- MgLa2S4 (No. 227), at 3 gigapascals: PET-OMat-S (machine-learned potential) (remark: without LO-TO splitting) highest-frequency Γ mode without LO–TO splitting 309 cm^-1
- pyrite-type SnO2 (Pa-3), at 8 GPa: HSE06@PBE calculated minimum direct band gap 2.695 eV; vs measured: SnO2 (P42/mnm) at ambient pressure: band gap = 3.54 eV
- ordered Ge0.25Si0.75 (No. 156), ε_biax = +2% in the (10-10) plane: PBE (remark: without LO-TO splitting) highest-frequency Γ mode without LO–TO splitting 472 cm^-1; vs measured: Ge0.25Si0.75 (diamond-type random alloy, Fd-3m): highest zone-centre phonon = 502 cm⁻¹ (film, 300 K, Raman scattering)
- CaCu5-type LaCo5, ε_biax = +2.4% in the (11-20) plane: PET-OMat-S (machine-learned potential) strain energy 2.993 meV atom⁻¹, average in-plane stress (tensile positive) 1.905 GPa
- Co5Pd (No. 38): MEAM (force field) lowest zone-center optical phonon frequency (negative if imaginary) 97.82 cm^-1
- ordered VS1.5Se0.5, 2D slab: r2SCAN lattice parameter along the a axis 3.224 Å, unit-cell edge length b 5.582 Å, average nearest-neighbor distance 2.379 Å, height difference Δz between the highest and lowest atoms 3.124 Å, shortest bond length from V to its first coordination sphere 2.352 Å, distance from vanadium to the furthest atom in its first coordination sphere 2.500 Å
- LiFeHfO4 (I-4m2): SevenNet-0 (machine-learned potential) volume per atom 11.7 Å3/atom
- Ca2ScVO6 (I4/m), +2% biaxial strain in the (001) plane, other dimensions held: LDA (remark: doubtful) directionally averaged hole effective mass (harmonic mean) 2.378 m_0
- Lu2Co3Si5 (No. 72): revPBE volume per atom 14.6 Å3/atom
- GaInO3 (No. 194), same cell size and shape as ScInO3: PBE (remark: doubtful) mean clamped-ion dielectric constant 5.669, direction-averaged n(0) 2.381
- PbCdTe2 (No. 166), ε_biax = +1% in the (0001) plane: PBE lattice strain perpendicular to the (0001) planes -1.050 %
- W5Co3Pt2 (P4/mmm), on the lattice of Fe5Co3Pt2: PBE calculated band-gap energy 0.00 eV
- Cu2CoSnSe4 (No. 42): LDA D(E) averaged from about 0.4 eV below to about 0.4 eV above EF 0.548 states/eV per atom, maximum site-projected spin moment 1.721 μ_B
- LiCoMo2O8 (No. 15): r2SCAN magnetic moment per atom 0.00 Bohr magnetons per atom
- ordered Sn0.5Si0.5O2 (No. 65): LDA (remark: without LO-TO splitting) highest-frequency Γ mode without LO–TO splitting 848 cm^-1
- SrLaFe2O6 (No. 123), uniaxial strain ε = +1% along [001]: PBEsol lattice parameter along the a axis 3.792 Å, cell parameter along the c axis 7.697 Å, density ρ 6.514 g/cm^3, average nearest-neighbor distance 2.056 Å, shortest bond length from La to its first coordination sphere 2.650 Å, distance from lanthanum to the furthest atom in its first coordination sphere 2.681 Å